Computed values

formula & space group & system & experiment & method & remark & result \\
\hline
monoclinic FeNb$_2$O$_6$ & C2/m, monoclinic & - & FeNb2O6 (Pbcn): volume = 11.43 Å³/atom (diffraction) & SevenNet-0 (machine-learned potential) & - & average volume per atom 13 Å3/atom \\
RbKNaSb & P-3m1 & (10-10) surface, 14.6 Å film & - & HISS & - & valence band maximum below the vacuum level 2.4 eV \\
trigonal Zr$_6$ON & P312, trigonal & - & - & r2SCAN & - & volumetric mass density 6.594 g cm⁻³; avg. NN distance r$_{NN}$ 2.277 angstrom; a 5.696 angstrom; lattice parameter c 10.35 angstrom; mean interatomic distance between oxygen and its 6 nearest neighbouring atoms 2.299 angstrom; mean interatomic distance between nitrogen and its 6 nearest neighbouring atoms 2.274 angstrom \\
monoclinic Sc$_2$FeSi$_2$(010) surface & C2/m, monoclinic & t$_{film}$ = 3.9 Å & - & PBEsol & - & density of electronic states g(E) within roughly 0.2 eV on either side of the Fermi level 0.984 states/eV per atom \\
trigonal CsPbBiCl$_6$ & P312, trigonal & - & - & PET-OMat-S (machine-learned potential) & - & G$_H$ 4.24 GPa; Hill-averaged Young's modulus 11.26 GPa; single-crystal elastic constant C11 20.21 GPa; single-crystal elastic constant C12 12.88 GPa; single-crystal elastic constant C13 6.85 GPa; single-crystal elastic constant C33 12.01 GPa \\
tetragonal ordered CdSe$_{0.5}$Te$_{0.5}$ & P4/nmm, tetragonal & substitutional gallium on the cadmium site (next to 1 Se and 5 Te), doped with 25% gallium & - & HSE06 & - & density of electronic states g(E) within roughly 0.4 eV on either side of the Fermi level 0.106 states/eV per atom \\
monoclinic Sn$_4$Hg$_2$S$_3$Te$_3$ & Pm, monoclinic & - & - & PBE0-1/3 & - & theoretical band gap 1.8 eV \\
tetragonal VCr$_4$Al & P4/mmm, tetragonal & - & - & SevenNet-l3i5 (machine-learned potential) & - & single-crystal elastic constant C44 48.75 GPa; Poisson's ratio (Voigt–Reuss–Hill average) 0.386; polycrystalline longitudinal elastic wave velocity v$_l$ 6.280 km s⁻¹; aggregate shear-wave velocity V$_S$ 2.710 km s⁻¹; Debye temperature from elastic constants 392.1 K \\
orthorhombic WMoS$_3$Se & Pmc2$_1$, orthorhombic & substitutional chlorine on the sulfur site (site 3 of 3), 1 out of 12 & - & rVV10 & - & ΔE$_{sub}$ 1.1 eV \\
monoclinic ScZr$_5$N$_6$ & C2/m, monoclinic & - & - & HISS & - & theoretical band gap 0.0 eV \\
monoclinic InGa$_4$P$_4$As(010) surface & Cm, monoclinic & t$_{film}$ = 5.9 Å & - & HSE06 & - & theoretical direct band gap 1.471 eV \\
trigonal Hf$_2$Pt$_2$S$_3$Se$_5$ & P3m1, trigonal & substitutional tantalum on the hafnium site (site 2 of 2), 1 out of 8 & - & LDA & doubtful: it includes the strain energy of another functional's geometry & ΔE$_{sub}$ 1.8 eV \\